Calculated properties

vdW-DF3-opt1 gives hexagonal SrLa2Ag3Au3 (P-62m, hexagonal) a DOS within ~0.2 eV of E_F of 0.685 states/eV per atom.
EAM (force field) gives rhombohedral TaWCo9Cu (R3m, rhombohedral) a C44 of 48.71 GPa, a VRH Poisson's ratio of 0.388, an aggregate compressional wave velocity V_P of 4.719 km/s, a transverse elastic wave velocity in the polycrystal of 2.019 km/s and a Θ_D (elastic) of 296.8 K.
GGA-PBEsol predicts that rhombohedral LiH3N3C3S3Cl (R3m, rhombohedral) has a density ρ of 1.614 g cm⁻³, an avg. NN distance r_NN of 1.403 Å, a lattice parameter along the a axis of 8.562 Å, a c-axis length of 10.68 Å and a mean distance between the S site and its first-shell neighbors of 1.644 Å.
GAM predicts that tetragonal MgPd5In2 (I4/mmm, tetragonal) has a DOS within ~0.2 eV of E_F of 0.411 states/eV per atom.
r2SCAN+rVV10 gives trigonal Ag2Cu7 (P-31m, trigonal) a formation energy of 0.10 eV atom⁻¹.
TM predicts that orthorhombic Ti6CrSb2 (Amm2, orthorhombic) (remark: doubtful: it includes the strain energy of another functional's geometry) has a formation energy of -0.36 eV atom⁻¹.
GGA-PBEsol gives SmScP2 (R-3m) a DOS within ~0.2 eV of E_F of 2.365 states/eV per atom, an average Fermi velocity of 0.733 10⁵ m/s, a spin polarisation near the Fermi level of 92.54 % and a largest local spin magnetic moment μ_spin of 5.194 μ_B.
SevenNet-0 (machine-learned potential) predicts that triclinic Sc2Ta2BC2 (P1, triclinic) has a shear modulus (VRH average) of 65.42 GPa, a Young's modulus (Voigt–Reuss–Hill average) of 169.1 GPa, a VRH Poisson's ratio of 0.292, an aggregate compressional wave velocity V_P of 5.233 km/s, a transverse elastic wave velocity in the polycrystal of 2.836 km/s and a Θ_D (elastic) of 389.1 K.
HSE gives triclinic BaLaZnNbO6 (P1, triclinic) (-1% strain applied along the [001] axis) a calculated direct band gap of 4.891 eV.
r2SCANh predicts that Rb2LiRhF6 (Fm-3m) has an onset of the high-absorption region (α ≥ 10/μm) of 6.808 eV, a R at 589 nm of 5.234 %, a n at 589 nm of 1.593, an extinction coefficient at 589 nm of 0.000, a n at 193 nm of 1.939 and an extinction coefficient at 193 nm of 0.000.
r²SCAN predicts that cubic NbMn2Ga (Fm-3m, cubic) has a cell volume per atom of 15.0 Å^3/atom.
MS0 gives hexagonal Hf4MgN2S (P-6m2, hexagonal) a cell volume per atom of 15.5 Å^3/atom.
GGA-PBEsol predicts that 4BS (Pb5SO8) has a lowest zone-center optical phonon frequency (negative if imaginary) of 25.14 cm-1.
HSE predicts that IrAlO4 (I41md) has a DOS within ~0.4 eV of E_F of 0.159 states/eV per atom.
When CaCrO3 (Pnma) is measured, the ordered moment is 1.2 μB (for Cr, at a low temperature, by neutron diffraction, on a powder). r²SCAN predicts that CaCrO3 (Pm-3m) (remark: not the ground state) has a DOS within ~0.2 eV of E_F of 0.733 states/eV per atom, a spin polarisation near the Fermi level of 100 % and a largest local spin magnetic moment μ_spin of 1.749 μ_B.
HSE06+D3 predicts that monoclinic C3BrN (P21/m, monoclinic) (under 2 GPa) has a maximum first-shell bond length around carbon of 1.353 Å and a relative volume change of -16.33 %.